Calculated properties

* ordered Cd$_{0.5}$Hg$_{0.5}$Sn$_{0.5}$Si$_{0.5}$Bi$_{2}$ (I$\bar{4}$, No. 82): LDA average DOS within approximately ±0.4 eV of the Fermi level 0.209 states/eV per atom, ω$_{max}$(Γ) of the simulation cell 287.3 cm^-1
* AlBAs$_{2}$ (R3m, No. 160), -2% axial strain in the [1$\bar{1}$00] direction: CHGNet 0.3.0 (machine-learned potential) (remark: doubtful: it relaxed to a cell whose proportions differ from the given one's by over 8%; without LO-TO splitting) highest Γ-point phonon frequency 470 cm^-1
* SrZn$_{2}$O$_{3}$ (Immm, No. 71): MACE-MPA-0 (machine-learned potential) lowest zone-center optical phonon frequency (negative if imaginary) 86.97 cm^-1
* tetragonal AgInCl₄ (#82): r²SCAN (remark: without LO-TO splitting) highest Γ-point phonon frequency 313 cm^-1
* CaCuGa$_{3}$ (F222, No. 22): rev-vdW-DF2 average DOS within approximately ±0.4 eV of the Fermi level 0.341 states/eV per atom
* Zn3In2O6 (R3m), -1.5% biaxial strain in the (0001) plane: PET-OMAD-S (machine-learned potential) atomic volume 13 Å³/atom
* Zr2CO (P4mm): HSE computed energy band gap 0.0 eV
* PtAu$_{3}$ (Pm$\bar{3}$m, No. 221), in the unit cell of PtPd$_{3}$: PET-MAD-S 1.6 (machine-learned potential) lowest zone-center optical phonon frequency (negative if imaginary) 137.4 cm^-1
* MnP-type NiSi (Pnma, No. 62): GFN1-xTB (tight binding) (remark: doubtful: it relaxed to a cell whose proportions differ from the given one's by over 8%) atomic volume 14 Å³/atom; vs lab value: volume = 12.15 Å³/atom (diffraction)
* GeSi$_{8}$C (R3m, No. 160): GGA-PBEsol C33 224.6 GPa, C44 55.41 GPa, Poisson's ratio (Voigt–Reuss–Hill average) 0.254, hardness (Vickers, empirical estimate) 8.550 GPa, isotropic aggregate V$_{P}$ 7.816 km/s, transverse wave speed c$_{T}$ in a polycrystalline solid 4.489 km/s
* Sn$_{2}$GeSi$_{9}$ (P3m1, No. 156), -1.2% axial strain in the [0001] direction: r²SCAN atomic volume 22 Å³/atom
* ordered BBr$_{0.5}$I$_{2.5}$ (Pm, No. 6): PBEsol+D3(BJ) atomic volume 33 Å³/atom
* Ba$_{5}$SrS$_{2}$Se$_{4}$ (C2/m, No. 12): SevenNet-l3i5 (machine-learned potential) lowest zone-center optical phonon frequency (negative if imaginary) 52.36 cm^-1
* TiSn$_{2}$ (Fddd, No. 70): r²SCAN+SOC atomic volume 21 Å³/atom
* alpha-V$_{2}$O$_{5}$ (Pmmn, No. 59), +1.5% axial strain in the [010] direction: GGA-PBEsol (remark: without LO-TO splitting) highest Γ-point phonon frequency 1021 cm^-1; vs lab value: unstrained V2O5 (Pmmn): highest zone-centre phonon = 992 cm⁻¹ (Raman spectroscopy)
* V$_{4}$GaSi (P4/mmm, No. 123): SevenNet-l3i5 (machine-learned potential) bulk modulus K 132 GPa